Calculated properties

crystal  symmetry  system  functional  remark  result  experiment
Au6SbAsO8  P23  -  MACE-MPA-0 (machine-learned potential)  -  energy of formation -0.3 eV per atom  -
AuTe2I  Pmma  +3% biaxial strain in the (010) plane  MACE-MPA-0 (machine-learned potential)  -  energy relative to the unstrained cell 4.928 meV/atom; mean in-plane stress, positive in tension 0.729 GPa  -
ordered Sn0.5Ge0.5Se0.5Te0.5  R3m  -  DFT (LDA)  without LO-TO splitting  top optical phonon 172 cm⁻¹  -
ordered AlTe0.25Se0.5S0.25  P3m1  -  HSE06@PBE  -  computed smallest direct gap 2.057 eV  -
Sb3GaP4  Cm  -  DFT-PBEsol  -  energy of formation 0.0 eV per atom  -
Hg3S2Se  P3m1  -  rSCAN  -  energy of formation -0.2 eV per atom  -
β-YPS  -  -1.6% biaxial strain in the (100) plane  MACE-MPA-0+D3(BJ) (machine-learned potential)  -  volume 13 Å³ per atom  unstrained Y2Si2O7 (C2/m): volume = 12.91 Å³/atom (100 K, diffraction)
MgPbF6  P4/mmm  at 4.5 GPa  DFT-PBE  -  density of states within about 0.2 eV of the Fermi level 0.301 states/eV per atom  -
GeSi2N4  Pm  +1.12% shear strain between [001] and [010]  HSE06@PBE  -  computed smallest direct gap 5.293 eV  -
WNbMo2  Imm2  -  RPBE  -  volume 17 Å³ per atom  -
cubic tungstia  -  -1.5% biaxial strain in the (001) plane  DFT-PBE  -  energy relative to the unstrained cell 13.73 meV/atom; mean in-plane stress, positive in tension -10.60 GPa  -
CoBrCl  -  sheet, +1.5% biaxial strain in its plane  DFT-PBEsol  -  largest spin moment on one atom 2.444 μB; energy relative to the unstrained cell 2.583 meV/atom; mean in-plane stress, positive in tension 0.747 N/m  -
NiAs-type scandium monotelluride  -  +1% biaxial strain in the (0001) plane  DFT-PBEsol  -  volume 25 Å³ per atom  -
MoPtS4  P2/m  -  rev-vdW-DF2  -  mean distance from the Mo site to its 6 nearest neighbours 2.426 Å  -
molybdenum monoarsenide  I4_1md  on the lattice of NbAs  DFT-PBEsol  -  elastic constant C13 98.19 GPa; elastic constant C33 197.1 GPa; elastic constant C44 76.17 GPa  -
ScInO3  R3c  -  DFT-PBEsol  without LO-TO splitting  top optical phonon 624 cm⁻¹  -
MgZnO2  Pmn21  -  PW91  -  computed smallest direct gap 1.796 eV  MgZnO2 (alloy, P63mc): band gap = 4.5 eV (film)
KLaHf2O6  Fm-3m  -  LDA+U  -  bulk modulus 190 GPa  -
cubic strontium titanium trioxide  -  started as Pmmm  MACE-MPA-0 (machine-learned potential)  -  shear modulus (Hill average) 108.3 GPa; Young's modulus (Hill average) 269.0 GPa; elastic constant C11 313.9 GPa; elastic constant C12 103.9 GPa; elastic constant C44 110.5 GPa; energy relative to the Pm-3m structure 0.00 meV/atom  shear modulus = 115 GPa, Young's modulus = 285 GPa, C11 = 318.1 GPa (cubic, single crystal), C12 = 102.5 GPa (cubic perovskite, single crystal, 295 K), C44 = 124 GPa (single crystal)
MnFe2Ni9  P-3m1  -  DFT-PBE  -  energy of formation -0.1 eV per atom  -
delta-MoN  P63mc  +1.6% biaxial strain in the (0001) plane  DFT-PBE  -  density of states within about 0.4 eV of the Fermi level 0.381 states/eV per atom  -
Pb3Hf2O7  I4/mmm  -  DFT-PBEsol  -  volume 15 Å³ per atom  -
ordered GaTe0.25Se0.25S0.5  P3m1  -  PBE+D3(BJ)  -  lowest optical phonon at the zone centre (negative if imaginary) 19.67 cm⁻¹  -
BiGe2SbTe5  P3m1  -  HSE03  -  computed smallest direct gap 0.722 eV  -
MoSiC2  R3m  -  PET-MAD-S 1.6 (machine-learned potential)  -  elastic constant C44 81.93 GPa; Poisson's ratio (Hill average) 0.283; longitudinal speed of sound in a polycrystal 8.190 km/s; transverse speed of sound in a polycrystal 4.506 km/s; elastic Debye temperature 662.3 K  -
LiCaGa  P-6m2  -1.6% biaxial strain in the (0001) plane  DFT-PBEsol  doubtful  density of states within about 0.2 eV of the Fermi level 0.891 states/eV per atom; energy relative to the unstrained cell 3.023 meV/atom  -
LiAgTaNbO6  R3  +2% uniaxial strain along [1-100]  DFT-PBE  -  computed smallest direct gap 2.200 eV  -
Mn3Sb  Pm-3m  -  DFT-PBEsol  -  bulk modulus 197 GPa  -
WMoSi4  C2/m  +2% uniaxial strain along [100]  DFT-PBEsol  doubtful: the average over energy may be far from the value at the Fermi level itself, and can even change the other way  density of states within about 0.2 eV of the Fermi level 0.103 states/eV per atom  -
TaNb2N3  R32  -3% biaxial strain in the (0001) plane  PET-MAD-S 1.6 (machine-learned potential)  -  energy relative to the unstrained cell 41.27 meV/atom; mean in-plane stress, positive in tension -21.12 GPa  -
diantimony trisulfide  -  two-dimensional structure  DFT-PBE  -  ionization potential 5.7 eV  -
SrZrO3  Pnma  +1.5% biaxial strain in the (001) plane  SevenNet-l3i5+D3(BJ) (machine-learned potential)  -  volume 14 Å³ per atom  unstrained SrZrO3 (Pnma): volume = 13.79 Å³/atom (diffraction)